First-principles data

Bi2CuNi (space group P-3m1, #164) | PET-OMat-S (machine-learned potential) | cell volume per atom 20.7 A^3/atom
N2OZr2 (space group I4/mmm, #139) | SevenNet-0+D3(BJ) (machine-learned potential) | cell volume per atom 18.0 A^3/atom
Pt3Ag2 (space group P-3m1) | r2SCAN+SOC | electronic density of states near the Fermi level (within about 0.2 eV) 0.720 states/eV per atom
AgAlTi (space group P6_3/mmc, #194) | PBEsol | cell volume per atom 16.2 A^3/atom
MgO3Ti (space group R32, #155), on the lattice of MgHfO3 | HSE06 | theoretical minimum direct band gap 3.014 eV; vs experiment: unstrained MgO3Ti (geikielite, R-3): band gap 3.7 eV
ordered Hf2In0.5Ga0.5 (space group C2/m, #12) | HSE06 | cell volume per atom 21.0 A^3/atom
GeTaY (space group P4/nmm, #129) | PBEsol | cell volume per atom 20.5 A^3/atom
C4Si2Ta3Ti3 (space group P3m1, #156) | PET-OMAD-S (machine-learned potential) | cell volume per atom 12.2 A^3/atom
theta-Al2O3, +2.4% uniaxial strain along [100] | r²SCAN | energy relative to the unstrained structure 3.449 meV/atom | tension-positive uniaxial stress 5.205 GPa
CaF2 (space group P4_2/mnm, #136) | LDA | cell volume per atom 14.9 A^3/atom; vs experiment: CaF2 (Fm-3m): volume 13.58 Å³/atom (diffraction)
NbS2Se2W (space group P3m1, #156) | r²SCAN (remark: doubtful: it includes the strain energy of another functional's geometry) | heat of formation -0.91 eV/atom
B2PbS3Se (space group C2, #5) | WC | enthalpy of mixing ΔH_mix from the I422 end members PbB2Se4 and PbB2S4 3.300 meV/atom
Ca3Pb2Pd6Sn (space group Immm, #71) | optB88-vdW | heat of formation -0.59 eV/atom
CaCd2ZnTe4 (space group R3m) | r2SCAN+SOC | theoretical E_g 1.15 eV
NbSe4Y (space group C2/c, #15), +2% biaxial strain in the (010) plane | r²SCAN | cell volume per atom 25.5 A^3/atom
HfOTi2 (space group Cmmm, #65) | BEEF-vdW | cell volume per atom 14.7 A^3/atom
L12 Ir3Ta (space group Pm-3m, #221), at 4 GPa | LDA | cell volume per atom 14.2 A^3/atom; vs experiment: Ir3Ta (Pm-3m) at ambient pressure: volume 14.67 Å³/atom (diffraction)
Be2Zn3CdSe2Te4 (space group C2) | PET-OMat-S (machine-learned potential) | lowest zone-centre optic mode frequency (negative when imaginary) 38.26 cm⁻¹
AlNaSeSnTe3 (space group P1, #1) | PET-OMat-S (machine-learned potential) | incompressibility 15 GPa
Al3AsInN3 (space group P3m1, #156) | r²SCAN (remark: without LO-TO splitting) | highest-frequency Γ mode without LO–TO splitting 717 cm⁻¹
HgMn3STe3 (space group C2, #5) | PBEsol | VRH shear modulus G 11.15 GPa | Hill Young's modulus E_H 30.73 GPa | largest local magnetic moment (spin contribution) 4.080 μ_B | Poisson's ratio (Voigt–Reuss–Hill average) 0.378 | longitudinal wave velocity of the polycrystalline aggregate 3.107 km s⁻¹ | transverse acoustic velocity v_T in polycrystalline form 1.377 km s⁻¹
Ba2HfSe4 (space group I4/mmm) | PBEsol | C13 27.53 GPa | C33 103.0 GPa | C44 17.47 GPa | Poisson's ratio (Voigt–Reuss–Hill average) 0.294 | longitudinal wave velocity of the polycrystalline aggregate 3.826 km s⁻¹ | transverse acoustic velocity v_T in polycrystalline form 2.067 km s⁻¹
rhombohedral alite (Ca3O5Si) | PBEsol | static relative permittivity 10.2
Ta2VGe6 (space group C222) | HSE06 | theoretical E_g 0.00 eV
AgAt4In (space group I-4, #82), -1.6% biaxial strain in the (001) plane | r²SCAN | lowest zone-centre optic mode frequency (negative when imaginary) 21.24 cm⁻¹ | mean electronic dielectric constant ε_∞ 5.075 | n_avg (long-wavelength limit, mean over directions) 2.253
CaO6Pb2Sr (space group Pmc2_1, #26) | r²SCAN (remark: doubtful) | static relative permittivity 29.2
K2Te (space group Cmcm) | PBEsol | density ρ 3.004 g/cm^3 | mean nearest-neighbour (NN) spacing 3.398 Å | unit-cell edge length a 5.835 Å | b 11.00 Å | length of lattice vector c 7.087 Å | K-site bond length averaged over the 6 nearest neighbours 3.483 Å; vs experiment: K2Te (fluorite, Fm-3m): density 2.51 g/cm³ (X-ray)
BiLaRb2Te4 (space group P2/m, #10), on the lattice of Cs2LaBiTe4 | r²SCAN | mean nearest-neighbour (NN) spacing 3.377 Å | Rb-site bond length averaged over the 6 nearest neighbours 3.816 Å
AuTiZr2 (space group P4/mmm, #123) | PBEsol+DMFT | maximum long-time d-shell magnetic moment in the paramagnetic phase 0.111 μ_B | largest instantaneous d-shell magnetic moment 1.639 μ_B | quasi-particle mass in units of the bare band mass 1.044
AgAu (space group Pmma, #51) | PBEsol | electronic density of states near the Fermi level (within about 0.4 eV) 0.279 states/eV per atom | highest Gamma-point phonon wavenumber of the calculated cell 174.0 cm⁻¹ | enthalpy of mixing ΔH_mix with respect to pure P63/mmc gold and P63/mmc silver -59.03 meV/atom
GeMn2 (space group P6_3/mmc, #194), +1% biaxial strain in the (0001) plane, other dimensions held | HSE06 (remark: doubtful) | lowest zone-centre optic mode frequency (negative when imaginary) 62.70 cm⁻¹
GeNbTi (space group P4/nmm, #129) | optB88-vdW | heat of formation -0.48 eV/atom